Be$_{2}$GeS$_{4}$ (I$\bar{4}$2m) was studied in r²SCANh, where its calculated band gap equals 3.12 eV.

Within hybrid DFT (HSE06), CaGaO(BO$_{3}$) (Ccc2) is found to have a calculated band gap of 5.86 eV.

Within r²SCANh, NaBi$_{3}$O$_{6}$ (R3) is found to have a calculated band gap of 1.82 eV.

KTmO$_{2}$ (R$\bar{3}$m) was studied in hybrid DFT (HSE06) (remark: 4f levels left out), where its calculated band gap equals 5.66 eV.

Within DFT (r2SCAN), Sc$_{2}$TiB$_{4}$N (R3m) is found to have a calculated band gap of 0.00 eV.

CoGeTe (P2$_{1}$/c) was studied in hybrid DFT (HSE06), where its calculated band gap equals 0.65 eV. In the lab, CoGeTe (orthorhombic, Pbca) shows a band gap of 0.6 eV (approximate).

Within hybrid DFT (HSE06), AlBe2AgO4 (P-3m1, #164) is found to have a calculated band gap of 3.36 eV.

Within hybrid DFT (HSE06), ordered CaHf$_{1.5}$Ti$_{1.5}$O$_{7}$ (C2/c) is found to have a calculated band gap of 4.74 eV.

Within hybrid DFT (HSE06), InS (P6$_{3}$/mmc) is found to have a calculated band gap of 1.63 eV. As measured, InS (orthorhombic, Pnnm) has a band gap of 2.11 eV (single crystal, 10 K, optical absorption).

SiSe2 (I-42d) was studied in HSE06 with spin-orbit coupling, where its calculated band gap equals 3.33 eV. In the lab, SiSe2 (phase not stated) shows a band gap of 2.4 eV.

Within hybrid DFT (HSE06), La3AlCrS7 (P63) is found to have a calculated band gap of 1.70 eV.

CdP$_{2}$ (I4$_{1}$22) was studied in hybrid DFT (HSE06), where its calculated band gap equals 1.39 eV. In experiments on CdP2 (P43212), the band gap is 2.02 eV (single crystal, 293 K).

Within hybrid DFT (HSE06), normal spinel Mg$_{2}$SnO$_{4}$ is found to have a calculated band gap of 3.83 eV.

Within hybrid DFT (HSE06), VSi$_{2}$N$_{4}$ (P6$_{3}$/mmc) is found to have a calculated band gap of 0.35 eV.

Within DFT (r2SCAN), LiCaMgSbTe (P3m1) is found to have a calculated band gap of 1.89 eV.

zinc-blende GeC was studied in HSEsol, where its calculated band gap equals 2.32 eV.

Within hybrid DFT (HSE06), ScBr2F (Immm) is found to have a calculated band gap of 3.95 eV.

Within hybrid DFT (HSE06), YBi$_{2}$O$_{4}$I (P4/mmm) is found to have a calculated band gap of 2.16 eV.

zinc-blende CoSe was studied in hybrid DFT (HSE06), where its calculated band gap equals 2.38 eV.

Within DD-RSH-CAM with spin-orbit coupling, LaAlN$_{2}$ (P3$_{1}$21) is found to have a calculated band gap of 3.99 eV.

LiLuF$_{4}$ (P$\bar{4}$2c) was studied in hybrid DFT (HSE06), where its calculated band gap equals 9.66 eV. Measurements on LiLuF4 (scheelite, I41/a) find a band gap of 10.4 eV (single crystal).

Within an optimally tuned hybrid with spin-orbit coupling, ordered PdI1.5Br0.5 (P-1, No. 2) is found to have a calculated band gap of 2.10 eV.

Within hybrid DFT (HSE06), TlCa$_{2}$SbO$_{6}$ (P2$_{1}$/c) is found to have a calculated band gap of 2.79 eV.

MgGa$_{2}$GeN$_{4}$ (I$\bar{4}$) was studied in hybrid DFT (HSE06), where its calculated band gap equals 3.29 eV.